Computed values

* 1T-PtSe2, substitutional Cl on the Se site (Cl_Se), -1.5% (0001) epitaxial strain, dopant fraction 1/18: PBE+D3(BJ) lattice constant a 3.715 Å, cell parameter along the c axis 4.966 Å, avg. dopant–NN distance (3 neighbors) 2.583 Å, lattice volume change on a per-atom basis 0.660 %
* HfCoGa (10-10) (#189), film thickness 17.9 Å: LDA (remark: doubtful: it includes the strain energy of another functional's geometry) E_surf 2.71 J/m^2
* MnP-type PdSi (Pnma), (010) surface, 5.2 Å film: GGA-PBEsol N(E) within ~0.2 eV of E_F 0.399 states/eV per atom
* cinnabar-type HgTe, substitutional In on the Hg site (In_Hg), sublattice concentration 1/12: MACE-MPA-0 (machine-learned potential) energy of substitution -0.48 eV
* Na2Se2S (#36): r²SCAN atomic volume 23.9 Å^3/atom
* Zn4Hg4S4TeSe3 (#156): HSE06 calculated bandgap energy 1.02 eV
* ordered Zr0.5Hf0.5N (1 1 0) (#123), film thickness 4.5 Å: GGA-PBE (remark: doubtful: it includes the strain energy of another functional's geometry) E_surf 1.49 J/m^2
* ordered Zn0.75Cd0.25O (#221): GGA-PBE modulus of rigidity (Hill average) 53.33 GPa, polycrystalline Young's modulus (Hill) 143.2 GPa, max. Γ phonon freq. (computed cell) 499.0 1/cm, Poisson's ratio ν_H in the Hill approximation 0.342, polycrystalline longitudinal sound velocity 5.667 km/s, transverse sound velocity v_t of the polycrystalline aggregate 2.774 km/s
* In2CS (R3m): GGA-PBEsol calculated bandgap energy 0.00 eV
* TiNbRu2, film, in (110) orientation,, thickness ≈ 9 Å, Pt substituted for the outermost Ru: GGA-PBEsol avg. NN distance r_NN 2.606 Å, thickness between the outermost atoms 6.882 Å, nearest-neighbour separation between a substitutional atom and the host film 2.559 Å
* wurtzite MgO (10-10) (#186), film thickness 11.4 Å: SevenNet-0+D3(BJ) (machine-learned potential) E_surf 1.63 J/m^2 [experiment: MgO (Fm-3m): mean surface energy 1 J/m² (298 K)]
* Zr2TiSe6, sheet: GGA-PBE ionization energy 5.43 eV
* Ru2Ni2Cu (#12): GGA-PBE (remark: doubtful: it includes the strain energy of another functional's geometry) formation energy per atom 0.15 eV/atom
* PtSeTe (P3m1), sheet, 1 layer: rev-vdW-DF2 (remark: doubtful) electron affinity 4.85 eV
* TiO2 (0 0 1) (#62), film thickness 13.6 Å: LDA ionization energy 6.81 eV [experiment: TiO2 (P42/mnm): ionisation energy 7.36 eV (single crystal, (001) face, photoelectron spectroscopy)]
* Al2O3 (11-20) (#160), film thickness 6.0 Å: LDA electron affinity 3.02 eV [experiment: Al2O3 (phase not stated): electron affinity 1.35 eV]